{"formula": "Ba2Nb2O7", "sg": "C2/m", "case": "at 8 GPa", "xc": "BEEF-vdW", "atomic volume [A^3/atom]": 16.0}
{"formula": "LuSbO₄", "sg": "P2/c, monoclinic", "xc": "AM05", "remark": "doubtful", "mh* (harmonic average over directions) [m₀]": 2.622}
{"formula": "LuScAu2O6", "sg": "P2/m", "case": "+4.5% biaxial strain in the (100) plane", "xc": "r2SCAN", "ΔE vs. the undeformed cell [meV per atom]": 56.22, "⟨σ∥⟩ (tension positive) [GPa]": 13.87}
{"formula": "Rb₅BrI₄", "sg": "I4/mmm, tetragonal", "xc": "PBEsol", "calculated minimum direct energy gap [eV]": 3.752}
{"formula": "HgSc₂Se₂Te₂", "sg": "C2, monoclinic", "case": "biaxially strained by +3% in the (001) plane", "xc": "SevenNet-0 (machine-learned potential)", "ΔE vs. the undeformed cell [meV per atom]": 6.528, "⟨σ∥⟩ (tension positive) [GPa]": 0.974}
{"formula": "SrCO3", "sg": "Imm2", "experimental value": "SrCO3 (Pnma): volume = 12.84 Å³/atom (diffraction)", "xc": "HSE06", "atomic volume [A^3/atom]": 13.9}
{"formula": "HfCd", "sg": "P4/nmm, tetragonal", "xc": "PBEsol", "elastic stiffness coefficient c33 [GPa]": 106.1, "elastic stiffness coefficient c44 [GPa]": 61.29, "Poisson's ratio from the Hill-averaged bulk and shear moduli": 0.330, "longitudinal sound velocity vl (polycrystalline) [km/s]": 3.505, "transverse sound velocity vt of the polycrystalline aggregate [km/s]": 1.767, "Debye temperature from elastic constants [K]": 215.2}
{"formula": "GaAl₂P₃", "sg": "Immm, orthorhombic", "xc": "r²SCAN+rVV10", "calculated E_gap [eV]": 0.00}